{"formula": "In3AgSb2Te2", "sg": "No. 115", "case": "spin-unpolarized", "xc": "r2SCAN+rVV10", "theoretical bandgap [eV]": 0.10}
{"formula": "ordered Sc0.5Al0.5N", "sg": "No. 166", "xc": "r²SCAN", "mass per unit volume [g cm⁻³]": 4.23, "decomposition energy (negative if stable) [meV atom⁻¹]": 182, "cohesive energy per atom [eV/atom]": 6.02}
{"formula": "NaFeO2 (sodium ferrite)", "sg": "No. 227", "xc": "r2SCAN+U", "mean atomic volume [Å³/atom]": 10.4, "expt.": "NaFeO2 (Pna21): volume 13.60 Å³/atom (diffraction)"}
{"formula": "Zn2Hf3Ta2O13", "sg": "P1", "xc": "HSE06", "mean atomic volume [Å³/atom]": 10.9}